DFT results

C49 hafnium disilicide, spin-orbit: if heavy by the bands' velocities (r2SCAN, with PBEsol's spin-orbit correction) → plasma energy in r2SCAN 3.85 eV [experiment: plasma energy = 1.5 eV (Drude parameters from optical data collated by Nava et al.)]
Sc2PtZn [Fm-3m, no. 225], spin-orbit: if heavy by the bands' velocities (r2SCAN, with PBEsol's spin-orbit correction) → plasma energy in r2SCAN 4.14 eV
Co2PdTe4 [Fd-3m, no. 227] by the bands' velocities (r2SCAN, with PBEsol's spin-orbit correction) → plasma energy in r2SCAN 2.37 eV
Sc4Sb3Se [Cmmm, no. 65] by the bands' velocities (r2SCAN, with PBEsol's spin-orbit correction) → plasma energy in r2SCAN 3.46 eV
Tb2ReC2 [Pnma, no. 62] by DFT-r2SCAN → plasma energy in r2SCAN 2.51 eV, resistivity at 300 K of a square wire 8 nm wide in r2SCAN 64.6 μΩ cm, phonon-limited resistivity at 77 K by Ziman's formula in r2SCAN 8.47 μΩ cm, Drude lifetime of the electrons at 300 K in r2SCAN 14.2 fs, rise of the phonon-limited resistivity with temperature at 300 K 0.396 % per K, ratio of the highest to the lowest resistivity by direction in r2SCAN 1.93
HfNbBi2 [Amm2, no. 38] by DFT-r2SCAN → plasma energy in r2SCAN 2.17 eV, resistivity at 300 K of a square wire 8 nm wide in r2SCAN 125.7 μΩ cm, phonon-limited resistivity at 77 K by Ziman's formula in r2SCAN 18.06 μΩ cm, Drude lifetime of the electrons at 300 K in r2SCAN 11.0 fs, rise of the phonon-limited resistivity with temperature at 300 K in r2SCAN 0.349 % per K, ratio of the highest to the lowest resistivity by direction 1.29
Ta4C3 [C2/m, no. 12], spin-orbit: if heavy by the bands' velocities (r2SCAN, with PBEsol's spin-orbit correction) → plasma energy in r2SCAN 4.12 eV
Dy2Cu2Ge3 [Cmcm, no. 63] by DFT-r2SCAN → plasma energy in r2SCAN 2.96 eV, resistivity at 300 K of a square wire 8 nm wide in r2SCAN 47.7 μΩ cm, phonon-limited resistivity at 77 K by Ziman's formula in r2SCAN 6.37 μΩ cm, Drude lifetime of the electrons at 300 K in r2SCAN 15.3 fs, rise of the phonon-limited resistivity with temperature at 300 K in r2SCAN 0.355 % per K, ratio of the highest to the lowest resistivity by direction 3.19
SrCu9Au4 [I4/mcm] by DFT-r2SCAN → plasma energy in r2SCAN 4.95 eV, resistivity at 300 K of a square wire 8 nm wide in r2SCAN 26.1 μΩ cm, phonon-limited resistivity at 77 K by Ziman's formula in r2SCAN 1.91 μΩ cm, Drude lifetime of the electrons at 300 K in r2SCAN 20.3 fs, rise of the phonon-limited resistivity with temperature at 300 K in r2SCAN 0.349 % per K, ratio of the highest to the lowest resistivity by direction in r2SCAN 1.30
YZn10Al2 [Fmmm, no. 69] by DFT-r2SCAN → plasma energy in r2SCAN 5.17 eV, resistivity at 300 K of a square wire 8 nm wide in r2SCAN 27.4 μΩ cm, phonon-limited resistivity at 77 K by Ziman's formula in r2SCAN 3.35 μΩ cm, Drude lifetime of the electrons at 300 K in r2SCAN 10.2 fs, rise of the phonon-limited resistivity with temperature at 300 K in r2SCAN 0.354 % per K, ratio of the highest to the lowest resistivity by direction in r2SCAN 1.46
HfTiN [Cmmm], spin-orbit: if heavy by the bands' velocities (r2SCAN, with PBEsol's spin-orbit correction) → plasma energy in r2SCAN 3.72 eV
ordered W0.8125Mo0.1875 [Amm2, no. 38] by DFT-r2SCAN → plasma energy in r2SCAN 6.96 eV, resistivity at 300 K of a square wire 8 nm wide in r2SCAN 18.5 μΩ cm, phonon-limited resistivity at 77 K by Ziman's formula 0.80 μΩ cm, Drude lifetime of the electrons at 300 K in r2SCAN 15.8 fs, rise of the phonon-limited resistivity with temperature at 300 K in r2SCAN 0.372 % per K, ratio of the highest to the lowest resistivity by direction in r2SCAN 1.01